First-principles data

| formula | symmetry | case | method | V/N [Å3/atom] | experiment |
|---|---|---|---|---|---|
| BN | F-43m | +2% biaxial strain in the (001) plane | MACE-MPA-0 (machine-learned potential) | 6.2 | unstrained BN (F-43m): volume 5.91 Å³/atom (diffraction) |
| VNbCN | No. 123 | under biaxial strain of +2.4% in the (001) plane | DFT-PBEsol | 10.1 | - |
| Hf₃NbC₄ | No. 221 | - | DFT-PBEsol | 11.9 | - |
| Ge3N4 | P31c | - | DFT-PBEsol | 12.5 | - |
| Pb₂Zr₂N₃F₃ | No. 47 | - | r2SCAN+rVV10 | 14.9 | - |
| SrLi₄CTe | No. 160 | - | PET-MAD-S 1.6 (machine-learned potential) | 18.1 | - |
| MgSnSeTe | No. 187 | - | DFT (LDA) | 34.6 | - |
| MgZn₂O₃ | No. 8 | under biaxial strain of -0.75% in the (001) plane | DFT (LDA) | 11.3 | - |
| zinc-blende HgTe | - | uniaxial [110] strain of -0.8% | DFT-PBE | 36.8 | unstrained HgTe (F-43m): volume 33.70 Å³/atom (diffraction) |
| WTeO6 | P4/mmm | at 10 GPa | DFT-PBEsol | 13.0 | - |
| Ti₄Co₇Ge₃Si₃ | No. 160 | under biaxial strain of -2% in the (0001) plane | DFT (r2SCAN) | 12.1 | - |
| ScGa₂AlO₆ | No. 8 | at 3 GPa | DFT-PBE | 10.4 | - |